| compound | space group | case | lab value | theory | remark | calculated bandgap [eV] |
|---|---|---|---|---|---|---|
| HfZr4S3Se7 | P3m1 | +2% uniaxial strain along [11-20] | - | PBEsol0 | - | 1.6 |
| brookite TiO2 | Pbca | +2.25% shear strain between [100] and [001] | unstrained TiO2 (brookite, Pbca): band gap = 2.96 eV | GFN1-xTB (tight binding) | - | 2.1 |
| tetragonal ordered AlP0.8As0.2 | I-4m2, No. 119 | -3.6% uniaxial strain along [100] | - | DFT-HSE06 | - | 1.8 |
| orthorhombic CoBiS | Pmn2_1, No. 31 | +1.5% biaxial strain in the (010) plane | - | DFT-HSE06 | doubtful | 0.4 |
| rhombohedral Al2O3 | R3m, No. 160 | - | Al2O3 (α, R-3c): band gap = 8.8 eV (300 K) | DD-RSH-CAM | - | 8.0 |
| B-Ta2O5 | - | -1% biaxial strain in the (001) plane | Ta2O5 (phase not stated): band gap = 4.0 eV (n-type) | r2SCAN+SOC | - | 3.7 |
| A-La2O3 | - | - | band gap = 5.4 eV | evGW0@r2SCAN | - | 5.7 |
| chalcopyrite CuAlS2 | I-42d, No. 122 | at 2 GPa | CuAlS2 (I-42d) at ambient pressure: band gap = 3.45 eV | DFT (LDA) | - | 1.8 |
| monoclinic In6SbPTe4 | C2/m, No. 12 | - | - | DFT-HSE06 | - | 0.0 |
| tetragonal MgCu2VTe4 | I-42m, No. 121 | on the lattice of MgCu2SnTe4 | - | DFT-PBEsol | - | 0.0 |
| triclinic Ca2V2O7 | P-1, No. 2 | - | band gap = 2.67 eV (powder, UV-visible absorption edge) | rev-vdW-DF2 | - | 2.8 |
| tetragonal LaTaO4 | P4/nbm, No. 125 | - | - | DFT-HSE06 | - | 5.9 |
| tetragonal La2Y2O | P4/mmm, No. 123 | - | - | BEEF-vdW | - | 0.0 |
| orthorhombic SiSSe | Ima2, No. 46 | at 2 GPa | - | evGW@r2SCAN | - | 4.0 |
| tetragonal CaTaGe | P4/nmm, No. 129 | - | - | DFT-HSE06 | - | 0.0 |
| ScTiRh | P4/nmm | - | - | DFT-HSE06 | - | 0.0 |
| ZrNiSi | I4/mmm | - | - | HSEsol+SOC | - | 0.0 |
| tetragonal Zr4WCr | P4/mmm, No. 123 | - | - | LAK | - | 0.0 |
| rock-salt CdS | - | - | CdS (phase not stated): band gap = 2.5 eV (macroscopic crystal) | GW (G0W0@HSE06) | - | 1.4 |
| tetragonal ZnAt2 | P4_2/nmc, No. 137 | - | - | r2SCAN+D3(BJ) | - | 1.8 |
| trigonal ordered Ga0.25Al0.75N | P3m1, No. 156 | +0.75% uniaxial strain along [0001] | Ga0.25Al0.75N (alloy, wurtzite, P63mc): band gap = 5.25 eV (film, 300 K, deep-UV photoluminescence) | DFT (LDA) | - | 3.3 |
| NiB | Cmcm | +6.75% shear strain between [100] and [010] | unstrained NiB (Cmcm): band gap = 0 eV (metallic, no gap) | PBEsol+DMFT | - | 0.0 |
| TaPtCuZn | F-43m | - | - | DFT-HSE06 | - | 0.0 |
| hexagonal NbPtZn | P-6m2, No. 187 | - | - | DFT-r2SCAN | - | 0.0 |
| tetragonal ScAgO | P4/nmm, No. 129 | on the lattice of LuAgO | - | DFT-r2SCAN | - | 0.0 |
| chalcopyrite AgAlTe2 | - | - | band gap = 2.27 eV (chalcopyrite, 300 K) | SCAN | - | 1.5 |
| orthorhombic SnSi2 | Imma, No. 74 | -1.5% biaxial strain in the (001) plane | - | rSCAN | - | 0.0 |
| monoclinic In2Ge2O7 | - | - | band gap = 4.43 eV | DFT-HSE06 | - | 3.9 |
| CrTiSi3C5 | P3m1 | - | - | DFT-HSE06 | - | 0.9 |
| monoclinic ordered WS1.5Te0.25Se0.25 | Cm, No. 8 | - | - | DD-RSH-CAM | - | 1.6 |
| tetragonal PdCuPO | P4/nmm, No. 129 | - | - | DFT-HSE06 | - | 0.0 |
| orthorhombic V2MoO8 | Cmm2, No. 35 | -2.25% uniaxial strain along [010] | - | DFT-HSE06 | - | 2.3 |